crystal & space group & case & functional & remark & result & experiment \\
\hline
tetragonal Ag$_4$TiTe$_4$ & #121 & - & revPBE0 & - & onset of strong absorption (10 per μm) 2.734 eV; reflectance at 589 nm 27.25 %; refractive index at 589 nm 3.184; extinction coefficient at 589 nm 0.000; refractive index at 193 nm 2.542; extinction coefficient at 193 nm 1.344 & - \\
orthorhombic InGaS$_3$ & #36 & - & DFT-r2SCAN & - & onset of strong absorption (10 per μm) 3.237 eV; reflectance at 589 nm 21.67 %; refractive index at 589 nm 2.742; extinction coefficient at 589 nm 0.000; refractive index at 193 nm 2.662; extinction coefficient at 193 nm 2.052 & - \\
monoclinic Mg$_2$CuF$_8$ & #12 & - & DFT-r2SCAN & - & onset of strong absorption (10 per μm) 1.211 eV; reflectance at 589 nm 17.53 %; refractive index at 589 nm 1.642; extinction coefficient at 589 nm 0.992; refractive index at 193 nm 1.099; extinction coefficient at 193 nm 0.001 & - \\
AgSbSe & Pnma & - & DFT-HSE06 & - & onset of strong absorption (10 per μm) 1.319 eV; reflectance at 589 nm 33.10 %; refractive index at 589 nm 3.465; extinction coefficient at 589 nm 0.883; refractive index at 193 nm 1.940; extinction coefficient at 193 nm 1.556 & - \\
cubic RhAsS & #198 & - & revTPSS & - & onset of strong absorption (10 per μm) 1.764 eV; reflectance at 589 nm 54.31 %; refractive index at 589 nm 5.684; extinction coefficient at 589 nm 2.255; refractive index at 193 nm 1.342; extinction coefficient at 193 nm 2.230 & - \\
Y5BiSc2O12 & P1 & - & DFT-HSE06 & - & onset of strong absorption (10 per μm) 5.048 eV; reflectance at 589 nm 11.59 %; refractive index at 589 nm 2.032; extinction coefficient at 589 nm 0.000; refractive index at 193 nm 2.779; extinction coefficient at 193 nm 0.507 & - \\
monoclinic In$_2$AlPSbAs & #6 & - & DFT-r2SCAN & - & onset of strong absorption (10 per μm) 2.036 eV; reflectance at 589 nm 36.28 %; refractive index at 589 nm 3.944; extinction coefficient at 589 nm 0.562; refractive index at 193 nm 1.088; extinction coefficient at 193 nm 2.433 & - \\
monoclinic ordered ZnAl$_{0.5}$In$_{0.5}$NO & #7 & - & N12-SX & - & onset of strong absorption (10 per μm) 3.557 eV; reflectance at 589 nm 13.65 %; refractive index at 589 nm 2.172; extinction coefficient at 589 nm 0.000; refractive index at 193 nm 2.347; extinction coefficient at 193 nm 0.543 & - \\
rhombohedral Mg$_3$V$_2$O$_8$ & #166 & - & DFT-PBEsol & - & onset of strong absorption (10 per μm) 3.480 eV; reflectance at 589 nm 16.44 %; refractive index at 589 nm 2.364; extinction coefficient at 589 nm 0.000; refractive index at 193 nm 1.972; extinction coefficient at 193 nm 1.129 & - \\
CdCu₂GeSeS₃ & Cm, No. 8 & - & DFT-PBEsol & - & onset of strong absorption (10 per μm) 1.387 eV; reflectance at 589 nm 27.21 %; refractive index at 589 nm 2.863; extinction coefficient at 589 nm 0.901; refractive index at 193 nm 2.083; extinction coefficient at 193 nm 1.937 & - \\
monoclinic CsHg$_2$TlTe$_2$Se$_2$ & #5 & - & CAM-B3LYP & - & onset of strong absorption (10 per μm) 4.693 eV; reflectance at 589 nm 14.69 %; refractive index at 589 nm 2.243; extinction coefficient at 589 nm 0.000; refractive index at 193 nm 2.366; extinction coefficient at 193 nm 1.336 & - \\
tetragonal ordered Hf$_{0.25}$Zr$_{0.75}$O$_2$ & #121 & Hf$_{\mathrm{i}}$[0], 24-atom supercell & AK13 & - & onset of strong absorption (10 per μm) 1.164 eV; reflectance at 589 nm 46.16 %; refractive index at 589 nm 1.985; extinction coefficient at 589 nm 2.416; refractive index at 193 nm 2.848; extinction coefficient at 193 nm 0.692 & - \\
monoclinic ZnMoO$_4$ & #15 & - & DFT-r2SCAN & - & onset of strong absorption (10 per μm) 3.381 eV; reflectance at 589 nm 19.76 %; refractive index at 589 nm 2.601; extinction coefficient at 589 nm 0.000; refractive index at 193 nm 1.958; extinction coefficient at 193 nm 0.972 & - \\
triclinic In$_2$AlAsSb$_2$ & #1 & - & TASK & - & onset of strong absorption (10 per μm) 2.117 eV; reflectance at 589 nm 33.73 %; extinction coefficient at 589 nm 0.455; refractive index at 193 nm 1.292; extinction coefficient at 193 nm 2.393 & - \\
Ra2Na3AgSi2S8 & P2 & - & HSE12s & doubtful: the result may have an error that comes from the set-up or the analysis & onset of strong absorption (10 per μm) 4.417 eV & - \\
Cd4S3Se & Cm & - & GW (G0W0 from HSE06) & - & onset of strong absorption (10 per μm) 3.447 eV; reflectance at 589 nm 18.59 %; refractive index at 589 nm 2.515; extinction coefficient at 589 nm 0.042; refractive index at 193 nm 2.842; extinction coefficient at 193 nm 1.212 & CdSe0.25S0.75 (alloy, P63mc): refractive index 2.32 (film, transmission) \\
Rb2Al2Se3S & P1 & - & DFT-HSE06 & - & onset of strong absorption (10 per μm) 4.928 eV; reflectance at 589 nm 10.90 %; refractive index at 589 nm 1.986; extinction coefficient at 589 nm 0.000; refractive index at 193 nm 2.609; extinction coefficient at 193 nm 1.113 & - \\
triclinic IrRh$_3$P$_8$ & #1 & - & LC-ωPBE & - & onset of strong absorption (10 per μm) 5.958 eV; reflectance at 589 nm 25.19 %; refractive index at 589 nm 3.015; extinction coefficient at 589 nm 0.000; refractive index at 193 nm 4.500; extinction coefficient at 193 nm 0.823 & - \\
monoclinic GaIn$_2$N$_3$ & #9 & - & DFT-HSE06 & - & onset of strong absorption (10 per μm) 2.432 eV; reflectance at 589 nm 19.56 %; refractive index at 589 nm 2.529; extinction coefficient at 589 nm 0.349; refractive index at 193 nm 2.497; extinction coefficient at 193 nm 1.066 & - \\
rhombohedral ordered Zn$_{0.5}$Cd$_{0.5}$SnO$_3$ & #155 & - & DFT-HSE06 & - & onset of strong absorption (10 per μm) 4.428 eV; reflectance at 589 nm 10.53 %; refractive index at 589 nm 1.960; extinction coefficient at 589 nm 0.000; refractive index at 193 nm 2.138; extinction coefficient at 193 nm 0.341 & - \\
monoclinic SnSeTe & #5 & - & GW (G0W0 from r2SCAN) & - & onset of strong absorption (10 per μm) 1.334 eV; reflectance at 589 nm 57.00 %; refractive index at 589 nm 4.206; extinction coefficient at 589 nm 3.467; refractive index at 193 nm 1.316; extinction coefficient at 193 nm 2.145 & - \\
orthorhombic ordered Hf$_{0.5}$Zr$_{0.5}$O$_2$ & #31 & - & r2SCANh & - & onset of strong absorption (10 per μm) 6.082 eV; reflectance at 589 nm 15.36 %; refractive index at 589 nm 2.289; extinction coefficient at 589 nm 0.000; refractive index at 193 nm 3.143; extinction coefficient at 193 nm 0.320 & - \\
cubic ordered Sn$_{0.5}$Si$_{0.5}$C$_2$N$_4$ & #215 & - & DFT-HSE06 & - & onset of strong absorption (10 per μm) 6.012 eV; reflectance at 589 nm 4.530 %; refractive index at 589 nm 1.541; extinction coefficient at 589 nm 0.000; refractive index at 193 nm 2.318; extinction coefficient at 193 nm 1.090 & - \\
CuGaTeS & Cc & - & DFT-PBEsol & - & onset of strong absorption (10 per μm) 1.556 eV; reflectance at 589 nm 36.82 %; refractive index at 589 nm 3.485; extinction coefficient at 589 nm 1.396; refractive index at 193 nm 1.830; extinction coefficient at 193 nm 2.227 & - \\